Calculated properties

compound & space group & case & method & remark & result & measured \\
\hline
ordered GeS0.6Se0.4 & R-3m & - & r2SCAN & - & elastic constant C44 67.32 GPa; Poisson's ratio (Hill average) 0.201; longitudinal speed of sound in a polycrystal 5.136 km/s; transverse speed of sound in a polycrystal 3.143 km/s; elastic Debye temperature 376.6 K & - \\
Co4NiPdY6 & I4/mmm & +2.4% [100] uniaxial strain & PET-OMat-S (machine-learned potential) & without LO-TO splitting & highest zone-center phonon 194 cm⁻¹ & - \\
Au2BaGa2 & I4/mmm & - & SevenNet-0 (machine-learned potential) & - & volume 24.1 Å³ per atom & - \\
CHfNTi & P2/m & - & PET-OMat-S (machine-learned potential) & - & formation energy -1.39 eV per atom & - \\
Cd2InKSe4 & I-42m & biaxially strained by +3% in the (001) plane & PBEsol+D3(BJ) & - & theoretical band gap 0.27 eV & - \\
PtW & P-1 & - & PBEsol & - & longitudinal speed of sound in a polycrystal 4.464 km/s; transverse speed of sound in a polycrystal 1.921 km/s; elastic Debye temperature 261.2 K & - \\
O6Sc2SrTi & P-3m1 & - & PET-OMAD-S (machine-learned potential) & - & shear modulus (Hill average) 41.87 GPa; Young's modulus (Hill average) 115.0 GPa; elastic constant C11 197.6 GPa; elastic constant C12 118.1 GPa; elastic constant C13 122.7 GPa; elastic constant C33 246.2 GPa & - \\
RbNaMg2P2 & P4mm & - & PET-OMat-S (machine-learned potential) & - & lowest optical phonon at the zone centre (negative if imaginary) 72.53 cm⁻¹; mean lattice thermal conductivity at 300 K 1.313 W/(m K); lattice thermal conductivity across the c axis at 300 K 1.732 W/(m K); lattice thermal conductivity along the c axis at 300 K 0.473 W/(m K); mean lattice thermal conductivity at 300 K with a single isotope of each element 1.323 W/(m K) & - \\
AlFe2Zr2 & Immm & +1.5% [100] uniaxial strain & PBEsol & - & lowest optical phonon at the zone centre (negative if imaginary) 138.8 cm⁻¹ & - \\
HfK2O6Te & Fm-3m & -2.4% [001] uniaxial strain & B3PW91 & - & theoretical band gap 4.62 eV & - \\
Cs3PS3 & R3m & -0.75% [1-100] uniaxial strain & DD-RSH-CAM & - & theoretical band gap 4.28 eV & - \\
AuBa3SrZn & Pmm2 & - & AM05 & doubtful: it includes the strain energy of another functional's geometry & formation energy -0.17 eV per atom & - \\
CaGeSr & F-43m & - & LDA & - & electron effective mass 0.47 electron masses & - \\
PtSSi & Pca21 & under 10 GPa & PBEsol & - & volume 15.2 Å³ per atom & - \\
WAlO4 & C2/m & +1% biaxial strain in the (010) plane & HSE06 & - & lattice constant a 9.187 Å; lattice constant b 5.675 Å; lattice constant c 4.598 Å; density 7.621 g/cm³; mean distance to the nearest neighbour 1.912 Å; shortest distance from W to its first shell of neighbours 1.913 Å & WAlO4 (C2/m): a = 9.069, b = 5.705, c = 4.541 Å (X-ray diffraction, on the paper's own axes); unstrained WAlO4 (C2/m): density 7.69 g/cm³ (single crystal) \\
HKSZn & R-3m & - & PET-MAD-S 1.6 (machine-learned potential) & - & volume 19.5 Å³ per atom & - \\
In2Ga3N2As3 & Imm2 & - & PBEsol & - & volume 19.4 Å³ per atom & - \\
Al3BGaSb5 & R3m & - & PBEsol+D3(BJ) & doubtful: it includes the strain energy of another functional's geometry & formation energy 0.17 eV per atom & - \\
H2SSn & Cm & - & HSE06 & - & theoretical smallest direct gap 3.174 eV & - \\
dimanganese phosphide & I4/mcm & +1.2% shear deformation between [001] and [110] & r2SCAN & without LO-TO splitting & highest zone-center phonon 502 cm⁻¹ & - \\
half-Heusler AsCoTi & F-43m & - & r2SCAN & - & volume 14.4 Å³ per atom & - \\
dehydroxylated pyrophyllite (Al2Si4O11) & P-1 & - & r2SCAN+D3(BJ) & without LO-TO splitting & highest zone-center phonon 1141 cm⁻¹ & - \\
AgRuScY & P4mm & - & PBEsol & - & formation energy -0.43 eV per atom & - \\
Co4NbNi & F-43m & constrained to the NbIrCo4 lattice & r2SCAN & - & density of states within about 0.2 eV of the Fermi level 1.121 states/eV per atom; spin polarisation near the Fermi level -58.09 %; largest spin moment on one atom 1.836 μB & - \\